AlRhIrMg [F-43m], +1% (001) biaxial strain | DFT (PBEsol) | average volume per atom: 13.9 Å^3/atom
NiNbSi [Pnma] | DFT (r2SCAN) | average volume per atom: 13.4 Å^3/atom
1T-PdSe2 [P-3m1], 1T-type starting structure, octahedral coordination | HSE06+D3(BJ) | average volume per atom: 18.5 Å^3/atom [lab value: PdSe2 (Pbca): volume 21.20 Å³/atom (diffraction)]
InF3 [R-3c] | DFT (PBEsol) | average volume per atom: 15.2 Å^3/atom [lab value: volume 15.19 Å³/atom (diffraction)]
V2HgZnO7 [C2], C2 configuration, 100% heteroatomic pairs | PET-MAD-S 1.6 (machine-learned potential) | average volume per atom: 13.1 Å^3/atom
FrCsPtH2 [P4/mmm] | DFT (r2SCAN) | average volume per atom: 27.1 Å^3/atom
Rb4CuAgP2 [C2/m], C2/m order with 33% unlike pairs | DFT (r2SCAN) | average volume per atom: 30.3 Å^3/atom
Al3Cu5Ir4 [P3m1] | MACE-MPA-0 (machine-learned potential) | average volume per atom: 13.5 Å^3/atom